DFT results

HSE gives N1 Ta1 Zr3 [No. 221] a volume per atom of 18.0 Å^3/atom.

WC predicts that Cd2 Mg3 S6 Zn1 [No. 8] has a volume per atom of 23.2 Å^3/atom.

rVV10 predicts that F4 Mo1 N2 [No. 2] has a volume per atom of 16.1 Å^3/atom.

GGA-PBEsol predicts that Ni2CuSn [I4/mmm] has a volume per atom of 12.8 Å^3/atom. Experiment gives Ni2CuSn (Fm-3m) a volume of 13.05 Å³/atom (diffraction).

r²SCAN predicts that ordered Zn₀.₅Cd₀.₅SnP₁.₅As₀.₅ [No. 1] has a volume per atom of 24.7 Å^3/atom.

DFT-LDA predicts that Au1 Br2 Cl1 K4 [No. 10] has a volume per atom of 30.9 Å^3/atom.

GGA-PBEsol gives Ag1 Au2 In3 [No. 115] a volume per atom of 22.3 Å^3/atom.

GGA-PBEsol gives ordered Cd₀.₅Hg₀.₅Se [No. 160] a volume per atom of 28.5 Å^3/atom.

PET-OMat-S (machine-learned potential) gives Re1 Ta2 V3 [No. 166] a volume per atom of 15.5 Å^3/atom.

Tersoff (force field) predicts that SiGe [P3m1] has a volume per atom of 21.3 Å^3/atom.

DFT-LDA predicts that Br2 Se1 Sr2 [No. 12] has a volume per atom of 31.8 Å^3/atom.

DFT-LDA gives Cu3Au-type ScIr₃ a volume per atom of 14.6 Å^3/atom.